Within PBEsol, ZnCd4SeS4 (P1) is found to have a mean atomic volume of 24.2 Å3/atom.
CdAg6Mg5 (C2/m) was studied in PBEsol, where its mean atomic volume equals 17.7 Å3/atom.
Within LDA, AlPTe2Se2 (P1) (remark: doubtful: it relaxed to a cell whose proportions differ from the given one's by over 8%) is found to have a mean atomic volume of 27.3 Å3/atom.
L10 AuCu (P4/mmm) was studied in EAM (force field), where its mean atomic volume equals 14.4 Å3/atom. In experiments on it, the volume is 14.39 Å³/atom (diffraction).
Ca3V2O8 (tricalcium divanadate) (C2/m) was studied in PET-OMat-S (machine-learned potential), where its mean atomic volume equals 13.7 Å3/atom.
Within SevenNet-0 (machine-learned potential), MnCr5Ta6 (Immm) is found to have a mean atomic volume of 14.7 Å3/atom.
Within GAM, SnHgCu2S2Se2 (P1) is found to have a mean atomic volume of 25.2 Å3/atom.
Al2Sc2GaN5 (C2/m) was studied in r2SCAN, where its mean atomic volume equals 9.8 Å3/atom.
ordered MgS0.5Te0.5 (I-42d) was studied in SevenNet-0 (machine-learned potential), where its mean atomic volume equals 28.0 Å3/atom.
Ga2Cs2As2O (C2/m) was studied in r2SCAN+D4, where its mean atomic volume equals 26.3 Å3/atom.
WSSe (Pnnm) was studied in r2SCAN+D3(BJ), where its mean atomic volume equals 19.3 Å3/atom.
TiIn2Se3 (P21/m) was studied in rev-vdW-DF2, where its mean atomic volume equals 25.0 Å3/atom.